First-principles data

Within DFT-HSE06, sulfur substituting for iodine (site 2 of 2) in ordered NaBr0.2I0.8 (space group I4/mmm, no. 139) (1/12 substitution) is found to have a computed largest energy gap near the Fermi level of 2.930 eV, a computed HOMO-LUMO gap of 1.609 eV, a total spin magnetic moment of the cell of 1 μB and a maximum atom-resolved spin moment of 0.768 μB.
Within DFT-r2SCAN, F6NiSn (space group R-3, no. 148) is found to have a computed largest energy gap near the Fermi level of 3.084 eV and a computed HOMO-LUMO gap of 3.084 eV.
Selenium substituting for tellurium (site 1 of 3) in magnesium telluride (space group R3m, no. 160) (1/21 substitution) was studied in DFT-HSE06, where its computed largest energy gap near the Fermi level equals 3.253 eV and its computed HOMO-LUMO gap equals 3.253 eV. Experiment gives undoped MgTe (phase not stated) a band gap of 3.5 eV (approximate).
wolframite-type ScNbO4 (space group P2/c) was studied in M06-2X, where its computed largest energy gap near the Fermi level equals 8.585 eV and its computed HOMO-LUMO gap equals 8.585 eV. Experimentally, it has a band gap of 4.8 eV (monoclinic wolframite-type, powder, UV-vis diffuse reflectance).
AsMgPSn (space group I2_12_12_1, no. 24) was studied in DFT-HSE06, where its computed largest energy gap near the Fermi level equals 1.663 eV and its computed HOMO-LUMO gap equals 1.663 eV.
Within DFT-HSE06, a neutral Na vacancy in NaTaN2 (space group I-42d) (32-atom cell) (remark: doubtful: the run may have ended in a false, metastable or unconverged electronic or spin state) is found to have a computed largest energy gap near the Fermi level of 3.335 eV, a computed HOMO-LUMO gap of 0.000 eV and a maximum atom-resolved spin moment of 0.163 μB.
Within MS1, boron substituting for carbon (site 3 of 3) in C3HgKN3S3 (space group P2_1/m, no. 11) (1/12 substitution) is found to have a computed largest energy gap near the Fermi level of 1.583 eV and a computed HOMO-LUMO gap of 0.691 eV.
MgS4Y2 (space group Cmc2_1, no. 36) was studied in DFT-r2SCAN, where its computed largest energy gap near the Fermi level equals 1.714 eV and its computed HOMO-LUMO gap equals 1.714 eV. Experiment gives MgS4Y2 (phase not stated) a band gap of 2.38 eV (monoclinic).